First-principles data

crystal  symmetry  case  theory  result  experiment
Li2CdSnS4  Pmn21  -  HSE06 hybrid DFT  calculated smallest valence-to-conduction band separation at the same k-point 3.09 eV  band gap = 3.26 eV (powder, diffuse reflectance)
MgHg₄Te₅  I-4, No. 82  -  the study of doping limits (r2SCAN, against HSE06's band edges)  p-type doping limit above the VBM -0.07 eV; n-type dopability limit below the conduction-band minimum (CBM) -0.45 eV  -
Au₈Zn₂Sb  C2/m, No. 12  -  r2SCAN meta-GGA  magnetic moment per atom 0.00 μB/atom  -
Cs₈Cu₁₆V₇MoSe₃₂  P1, No. 1  -  r2SCAN+rVV10  crystal density 5.08 g/cm^3; E_hull (compound itself excluded from the hull) 9 meV per atom; energy of cohesion 3.94 eV atom⁻¹  -
GaAlSb₂  R3m, No. 160  -  r2SCAN+rVV10  elastic shear modulus 33 GPa; elastic modulus 84 GPa  -
Zn₈Ta₁₅WN₃₂  Cm, No. 8  -  r2SCAN meta-GGA  bulk modulus B 198 GPa  -
alpha-aluminum(III) oxide  -  -  r2SCAN meta-GGA  elastic shear modulus 165 GPa; elastic modulus 407 GPa  shear modulus = 162 GPa (isotropic average), Young's modulus = 390 GPa (99.5% Al2O3 ceramic)
LiNiN  Pmc2₁, No. 26  -  r2SCAN meta-GGA  atomic volume 12.7 Å³/atom  -
CuZr₄S₈  F-43m, No. 216  -  r2SCAN meta-GGA  atomic volume 21.8 Å³/atom  -
Ag₂BeSnTe₄  I-4, No. 82  -  r2SCAN+rVV10  crystal density 5.95 g/cm^3; E_hull (compound itself excluded from the hull) 23 meV per atom; energy of cohesion 3.18 eV atom⁻¹  -
Y3SiN2  P63/mmc  -  r2SCAN+rVV10  elastic shear modulus 86 GPa; elastic modulus 211 GPa  -
Hf₅CrSb₂  I4/mcm, No. 140  (100) surface  r2SCAN meta-GGA  vacuum work function 4.10 eV  -
Cd₂TeS  Pmc2₁, No. 26  -  G0W0@r2SCAN (with r2SCAN's spin-orbit coupling added)  calculated minimum direct band gap (G0W0+SOC) 1.67 eV; calculated difference between the direct and fundamental band gaps (G0W0+SOC) 0.00 eV  -
Ti₂Ta₂C₃  C2/m, No. 12  -  r2SCAN meta-GGA  elastic shear modulus 149 GPa; elastic modulus 368 GPa  -
Gd7YV8F48  Fm-3m  -  r2SCAN+U  formation energy from the elements -3.75 eV atom⁻¹  -
LaZr₂N₂  Immm, No. 71  -  r2SCAN meta-GGA  crystal density 6.66 g/cm^3; E_hull (compound itself excluded from the hull) 84 meV per atom; energy of cohesion 6.46 eV atom⁻¹; total DOS at the Fermi energy 0.32 per eV per atom  -